[PET-OMat-S (machine-learned potential)] GaAlAgLiS4 (I-4, no. 82): heat of formation = -0.89 eV atom⁻¹
[AM05] PtMoHf2 (P4/mmm, no. 123): mean density of states in a window of roughly ±0.4 eV centred on EF = 0.634 states/eV per atom
[DFT (PBEsol)] ZnNiPdSr (R3m, no. 160) (remark: without LO-TO splitting): ω_max(Γ) = 234 cm-1
[r2SCAN+rVV10] tellurantimony (Sb2Te3), +1.6% uniaxial strain along [1-100]: E(ε) − E(0) = 1.420 meV atom⁻¹, uniaxial stress (tension positive) = 0.893 GPa
[DFT (r2SCAN)] Mo3Ta4Nb2 (P-3m1, no. 164): mean density of states in a window of roughly ±0.2 eV centred on EF = 0.878 states/eV per atom
[hybrid DFT (HSE06)] In5N2As3 (I-4m2, no. 119): computed band gap Eg = 0.00 eV
[DFT (r2SCAN)] Ag2GaBSe4 (I-4): heat of formation = -0.33 eV atom⁻¹
[hybrid DFT (HSE06)] SrSe (P63/mmc, no. 194), on the lattice of SrTe: computed Eg^dir = 2.845 eV [measured: unstrained SrSe (NaCl structure, Fm-3m): smallest direct gap 4.47 eV (2 K, at X)]
[HISS+SOC] Sc3LuS4F4 (I4mm, no. 107): volume = 14.1 Å^3/atom
[SevenNet-l3i5 (machine-learned potential)] A15 Nb3Ge, -0.75% uniaxial strain along [110]: volume = 17.3 Å^3/atom [measured: unstrained Nb3Ge (Pm-3n): volume 17.25 Å³/atom (diffraction)]
[r2SCAN+SOC] WNb2TaP4 (Pmm2, no. 25): volume = 15.5 Å^3/atom
[DFT (r2SCAN)] CaPdP (P63/mmc): volume = 19.9 Å^3/atom
[hybrid DFT (HSE06)] Sn2Pt3S2 (R-3m, no. 166): computed band gap Eg = 0.00 eV
[PBEsol+DMFT] GaCoMn2 (F-43m, no. 216), +1.2% biaxial strain in the (001) plane: largest local d moment surviving at long times in the paramagnet = 3.252 μB, largest instantaneous d-electron local moment = 3.483 μB
[DFT (PBEsol)] SrS3 (Aea2, no. 41) (remark: without LO-TO splitting): ω_max(Γ) = 470 cm-1
[vdW-DF] Cd3CaO4 (Pm-3m, no. 221): volume = 14.3 Å^3/atom
[DFT (r2SCAN)] SnSi3 (Pmma, no. 51): longest Si–X distance (X = first-shell neighbor) = 2.553 Å
[mBEEF] Ti3WC4 (I4/mmm, no. 139): volume = 10.0 Å^3/atom
[DFT (r2SCAN)] In2Cd3ZnP2N8 (P1, no. 1): volume = 12.9 Å^3/atom
[HSE06+D3(BJ)] Pt3SeS3Te2 (P3m1, no. 156), +2.4% biaxial strain in the (0001) plane: mean density of states in a window of roughly ±0.2 eV centred on EF = 0.266 states/eV per atom, E(ε) − E(0) = 14.85 meV atom⁻¹, ⟨σ∥⟩ (tension positive) = 5.252 GPa
[PBEsol+DMFT] AuPtIrTi (Pmmm, no. 47): largest local d moment surviving at long times in the paramagnet = 0.101 μB, largest instantaneous d-electron local moment = 1.565 μB, mass enhancement m*/m = 1.101
[hybrid DFT (HSE06)] GaCr2C (C2/m, no. 12): mean density of states in a window of roughly ±0.4 eV centred on EF = 0.210 states/eV per atom, spin polarisation in the vicinity of the Fermi level = 28.94 %, largest atomic spin magnetic moment = 2.805 μB
[DFT (r2SCAN)] Al3CuRu2 (Cmmm, no. 65), at 7.5 GPa (remark: without LO-TO splitting): ω_max(Γ) = 417 cm-1
[PBEsol on HSE06 bands+SOC] Ca2STe (R-3m): isotropically averaged electron mobility μe at 300 K = 74.70 cm² V⁻¹ s⁻¹, basal-plane electron mobility at 300 K = 75.47 cm² V⁻¹ s⁻¹, electron mobility (∥ c, 300 K) = 73.16 cm² V⁻¹ s⁻¹, directionally averaged hole mobility at 300 K = 62.41 cm² V⁻¹ s⁻¹, μh,ab (300 K) = 78.77 cm² V⁻¹ s⁻¹, μh along c at 300 K = 29.70 cm² V⁻¹ s⁻¹